At the ωB97M-V/SMD//B3LYP-D4 level, Ge–H bond cleavage in the germanium cluster model GeH(GeH₃)₂-H by HF₂⁻ in aqueous solution (6 additional explicit water molecules, 1 M etchant, direct pathway without adduct formation) (remark: this method missed its lab check; the change with temperature is unreliable; ωB97M-V's barriers for Ge and SiGe are far above those from measured etch rates) shows an activation free energy at 80 °C (largest rise from the reactants or any earlier minimum) of 144.9 kJ/mol and a log10(k_Eyring/s⁻¹) per bond at 80 °C with 1 mol/L etchant of -8.6.
According to HSE06 on r²SCAN geometries, an O atom (bonded to 3 In; 3.49 Å from the defect) at an O vacancy (charge +2; the missing O was bonded to 3 In; nearest metals In at 1.9 Å, In at 2.3 Å, In at 2.4 Å, In at 3.1 Å and Ga at 3.2 Å) in amorphous In-Ga oxide (In:Ga = 1:1) (remark: such values missed their lab check; a learned potential made the glass) has a ¹⁷O QCC (C_Q) of 6.13 MHz.
At the r²SCAN+rVV10//rev-vdW-DF2 level, the reaction CHCCHCC* → CHCC* + CHC* on Al/Ir-terminated IrAl(110) (remark: the same calculation in rev-vdW-DF2 missed its lab check) shows an activation energy from the adsorbed reactant of 2.28 eV.
At the r²SCAN+rVV10 level, monoclinic (P21/c) ZrO2 with Ti on 25% of the cation sites (stress-free, one quasi-random Zr24Ti8O64 cell) shows an ECN(Ti) of 5.8, an average bond length lav of Ti of 1.999 Å, an ECN(Zr) of 6.7, an average bond length lav of Zr of 2.130 Å, an ECN(O) of 3.3 and an average bond length lav of O of 2.097 Å.
At the r²SCAN+rVV10 level, the reaction H* + H* → H2(g) (recombinative desorption) at the two atoms of one dimer (Si-H and Si-H) on H/Si(001)-(2×1) with one subsurface Sb atom under the active site (2.36 nm² supercell) (remark: this method missed its lab check on barriers; its electronic state is in doubt) shows an Ea of 2.25 eV and an Ea,rev (from adsorbed products) of 1.04 eV.
At the r2SCAN level, the L12 Al₃Sc Σ5 (310)[001] symmetric tilt boundary with Ti replacing Al (number of solute atoms per unit GB area = 0.95 nm⁻²) (remark: not checked against measurements) shows a segregation energy from the same sort of site in bulk Al₃Sc (negative if bound) at the most stable site of -1.29 eV.
According to scalar-relativistic CCSD(T), an isolated pair of neutral Na and In atoms (lowest electronic state found, relative to the separate atoms) (remark: not checked against measurements) has an interatomic potential energy U(r) at r = 0.5 Å of 1051.3 eV, an interatomic potential energy U(r) at r = 0.6 Å of 597.1 eV, an interatomic potential energy U(r) at r = 0.7 Å of 362.8 eV, an interatomic potential energy U(r) at r = 0.8 Å of 233.0 eV, an interatomic potential energy U(r) at r = 0.9 Å of 152.6 eV and an interatomic potential energy U(r) at r = 1 Å of 97.13 eV.
According to rev-vdW-DF2//r²SCAN+rVV10, the reaction Hacac → acac* + H* (by O-H scission; Hacac = acetylacetone (enol)) on disordered RuO₂ layer on Ru(0001), with 3.8 OH per nm² (a model of ruthenium's native oxide) (surface cell area 1.57 nm²) (remark: not checked against measurements; its electronic state is in doubt; one patch of a glass that a learned potential made) has a reaction energy with the products still adsorbed, referenced to the separated reactants of -0.94 eV.
According to harmonic transition-state theory on RPBE//rev-vdW-DF2, CH₃C(CH)OH* → CH₃C(CH)O* + H* on Ir(211) (remark: the barrier may be too low, as DFT didn't follow the whole path) has a log₁₀ of the forward rate constant kf (s⁻¹) at 200 °C of 9.7, a log₁₀ of the forward rate constant kf (s⁻¹) at 300 °C of 10.4, a log₁₀ of the forward rate constant kf (s⁻¹) at 400 °C of 10.8 and a log10 of the reverse reaction rate per site in s⁻¹ at unit coverages and 300 °C of 4.6.
According to binary-encounter-Bethe (BEB) theory on Hartree-Fock orbitals with an ωB97M-V threshold, gaseous Ta(NtBu)(NEt2)3 (name: (tert-butylimido)tris(diethylamido)tantalum (TBTDET)) (remark: not checked against measurements; Hartree-Fock's electronic state may differ from DFT's) has an electron-impact ionization rate constant (Maxwellian EEDF, Te = 2 eV) of 1.5e-15 m³/s, an electron-impact ionization rate constant (Maxwellian EEDF, Te = 3 eV) of 1.1e-14 m³/s, an electron-impact ionization rate constant (Maxwellian EEDF, Te = 5 eV) of 6.8e-14 m³/s and an electron-impact ionization rate constant (Maxwellian EEDF, Te = 10 eV) of 3.6e-13 m³/s.
At the r2SCAN level, a defect pair of a substitutional carbon impurity at the nitrogen site and a vacancy on the nitrogen sublattice (C_N–V_N) in aluminum nitride (charge +2, atom: C with 4 Al at 1.85 to 1.94 Å, part of the defect) shows a C Bader charge q (ground state) of -2.87 e.
According to PBE0-D3(BJ)//ωB97X-D3(BJ), the gas-phase reaction MoO2Br2 + Si(NH2)(OSiH3)3 → MoO2(NHSi(OSiH3)3)Br + HBr (second reactant: a molecular model of an amino group on oxide; surface modeled: silicon oxynitride) (remark: not checked against measurements; another of the model's groups binds in the highest saddle, which may lie too low) has an enthalpy barrier at 298 K with respect to the free reactants on the singlet potential energy surface of 31.4 kJ/mol.
According to rev-vdW-DF2, Si₂H₆ on the bare tungsten (110) surface (molecular adsorption, coverage 0.88 nm⁻²) (remark: partly dissociated, with a bond stretched by over 18%; at best metastable, as a reacted form is lower in r2SCAN+rVV10) has a shortest interfacial Si-W bond, adsorbate Si to substrate W of 2.49 Å.
At the transition-state theory on optB88-vdW//r²SCAN+rVV10 level, the reaction O-H* + MoOCl4 → O-MoOCl3* + HCl on a-Al₂O₃ slab with 7.2 surface OH per nm² (in-plane cell area 1.11 nm², pressure of the gas 10 Pa) (remark: r2SCAN+rVV10 missed its lab check on sticking probabilities; one patch of a glass that a learned potential made; other bonds change too; the slab has a lower form) shows a lg(k_rev/s⁻¹), T = 250 °C of 8.0 and a log10 of the probability of reaction per gas-surface collision at 250 °C of 0.0.
According to DD-RSH-CAM, an interstitial lithium atom (Liᵢ) in tetragonal tin monoxide has a shortest Li–O bond length, q = +1 of 2.14 Å.
As measured, LaMgGa (P-62m) has a = 7.602, c = 4.596 Å. At the r2SCAN level, LaMgGa (space group P-62m) shows a unit cell dimension a of 7.589 Å and a unit-cell parameter c of 4.624 Å.
At the r²SCAN-D4//ωB97X-D3(BJ) level, the gas-phase dissociative electron attachment e⁻ + MoClBr3 → MoClBr2 + Br⁻ (remark: not checked against measurements) shows a thermochemical threshold at 0 K of -0.21 eV.
At the ωB97M-V/SMD//B3LYP-D4 with no outer waters level, the aqueous equilibrium [Zn(H3SiO4)(H2O)5]⁺ + H3SiO4⁻ ⇌ [Zn(H3SiO4)2(H2O)3] + 2 H2O (ligand, in any protonation state: silicate) (remark: this method missed its lab check; the method's mean absolute error on like measurements is 8.1 log units) shows a common logarithm of the equilibrium binding constant at 25 °C of 8.9 and a standard reaction free energy ΔG° at 25 °C of -50.7 kJ/mol.
At the PBEsol level, wurtzite Al₀.₇₅Sc₀.₂₅N doped with 8.33% Y on the cation sites ((0001) film, εxx = εyy = +3%, single SQS cell (Al₃₂Sc₁₂Y₄N₄₈)) (remark: the same calculation in r2SCAN+rVV10 missed its lab check) shows an in-plane optical dielectric constant (perpendicular to c) of 5.56 and an electronic contribution-only relative permittivity ε∞,33, 3 ∥ c of 5.92.
According to B2GP-PLYP-D3(BJ)//ωB97X-D3(BJ), the gas-phase ion-pair formation e⁻ + CoCp(CO)(NH3) → Co(CO)(NH3)⁺ + Cp⁻ + e⁻ (remark: not checked against measurements; a ground state's spin is unsure; spin-contaminated) has a thermochemical threshold at 0 K of 6.21 eV.
According to LAK on r²SCAN geometries, an O atom (bonded to 2 Ga and 1 Zn; 3.07 Å from the defect) at an O vacancy (charge 0; the missing O was bonded to 2 Ga and 1 Zn; nearest metals Ga at 1.5 Å, Ga at 1.8 Å, Zn at 2.7 Å, Ga at 3.4 Å and Zn at 3.5 Å) in non-crystalline In–Ga–Zn oxide with [In]:[Ga]:[Zn] = 1:3:2 (remark: such values missed their lab check; a learned potential made the glass) has a ¹⁷O QCC (C_Q) of -2.58 MHz.
At the ωB97X-D3(BJ) level, gaseous Al(allyl)2 (name: bis(allyl)aluminium) shows a shortest center-to-ligand Al-C distance of 1.994 Å, a largest Al–C separation between centre and ligand of 3.731 Å and an allyl-Al-allyl angle of 94 degrees.
At the PBE0-D3(BJ) on r²SCAN+rVV10 geometries level, the reaction Si-O + NH3 → Si-NH2 + H-O of one molecule with one Si-O bond in amorphous MgSiO3 (at one 1.65 Å bond picked for a low transition state, with the attacked Si bonded to 4 O, and the leaving O to 1 Si and 2 Mg at angles of 93° and 113° to the bond) (remark: barely checked against measurements; a learned potential made the glass; other bonds change too; probably about 0.2 eV too low, to judge by coupled cluster on molecules; the search is unsure in glasses with a metal; the highest of 2 saddles) shows a barrier height ΔE‡ relative to the infinitely separated molecule and glass of 0.91 eV.
According to r2SCAN, hafnium at the coincidence-lattice interface of copper (111) with the nitrogen-terminated (111) face of TiN (substitutional solute on the Cu sublattice at 0.5 Å from the interfacial plane, 0.66 nm² per solute, 4:3 supercell matching, rotation 30°, in-plane strain in TiN of -2.4% and -2.4%) (remark: not checked against measurements; an idealized interface, with no sites tried inside the TiN; the two sides sheared, so it depends on the coverage) has a dopant or impurity segregation energy, bulk Cu substitutional site as zero (negative if trapped) of -2.66 eV.
According to r²SCAN-D4//ωB97X-D3(BJ), the polar dissociation of an isolated SiF₂(NH₃) molecule to SiF(NH₃)⁺ and F⁻ by electron impact (remark: not checked against measurements) has a thermochemical threshold at 0 K of 9.20 eV.
According to ωB97X-D3(BJ), gaseous CH2BrI (name: bromoiodomethane) has a θ(H–C–I) of 108 degrees.
According to ωB97M-V//ωB97X-D3(BJ), Br-atom loss on electron ionization of gaseous MnBr(CO)₃ (products: Mn(CO)₃⁺ + Br + 2 e⁻) (remark: not checked against measurements) has a thermochemical threshold at 0 K of 9.78 eV.
According to PBE0-D3(BJ), the gas-phase reaction Ga(iBu)3 → GaH(iBu)2 + Me2C=CH2 has a size of the imaginary frequency along the reaction coordinate at the transition state of 650 1/cm, a transition-state C-H bond length (bond being broken) of 1.728 Å, a transition-state Ga-C bond length (bond being broken) of 2.150 Å and an internuclear distance of the partially formed Ga-H bond in the activated complex of 1.669 Å.
According to HSE06 (partly with r²SCAN force constants) + T-matrix and Boltzmann transport, a substitutional antimony impurity at the gallium site (Sb_Ga) in indium gallium zinc oxide (space group No. 160) (1 × 10²⁰ neutral defects per cm³, ordered configuration, averaged over crystal directions) (remark: the same calculation in r2SCAN missed its lab check; the real, disordered material conducts heat much less well) has a 200 K lattice thermal conductivity of 24.7 W/m-K, a 400 K lattice thermal conductivity of 12.6 W/m-K and a 600 K lattice thermal conductivity of 8.63 W/m-K.
At the rev-vdW-DF2 level, the W₂Cl₁₀ crystal (hypothetical P-1 molecular crystal with the packing of its Mo counterpart, primitive cell with Z = 1) (remark: the crystal's electronic state is unsure) shows a D_calc of 3.967 g/cc.
According to PBE0-D3(BJ), the gas-phase reaction SnH3Me → SnH2Me + H has a DH_298 (bond dissociation enthalpy) of 307.3 kJ/mol and a reaction entropy change at 298 K, 1 bar of 126 J/(mol K).
According to HSE06, an interstitial nitrogen atom (Nᵢ) in 3C-silicon carbide (space group No. 216) (3C polytype, charge +2, spin 1/2, about C2v symmetry, nucleus: Si with 4 C at 1.86 to 1.89 Å, 5.3 Å from the atom with the most spin, mean of 4 alike) (remark: the isotropic part lacks core polarization) has a ²⁹Si a_iso of -5.67 MHz and a silicon-29 dipolar hyperfine coupling constant (A∥ − A_iso)/2 of -1.01 MHz.